Calculated properties

Formula, Space group, Theory, Remark, Result, expt.
thiospinel zinc thiochromite, -, rev-vdW-DF2, -, incompressibility 91 GPa, "bulk modulus = 96 GPa (300 K, synchrotron powder XRD in a diamond anvil cell with helium)"
S4Sc2Zn thiospinel, -, HSEsol, -, volume 20.2 Å^3/atom, -
La3S4, I-43d, SCAN, -, second-order elastic constant C33 109 GPa; second-order elastic constant C44 27.8 GPa; second-order elastic constant C66 27.8 GPa, -
beta-gallium(II) sulfide, P63/mmc, HSE06+D3, -, calculated band gap 2.18 eV, band gap = 2.5 eV
rock-salt europium telluride, -, LDA, -, longitudinal velocity of sound 3.34 km s⁻¹; S-wave velocity VS 1.98 km s⁻¹; TD 198 K, "Debye temperature = 140 K (calorimetric, specific heat)"
cubic perovskite rubidium cobalt fluoride, -, vdW-DF2, in its own antiferromagnetic order, magnetic moment 0.00 μB per atom, -
Sc5Pb3, P63/mcm, AM05, -, volume 23.6 Å^3/atom, volume = 23.90 Å³/atom (diffraction)
EuKS4Si, P21, BEEF-vdW, -, ΔHf -1.32 eV atom⁻¹, -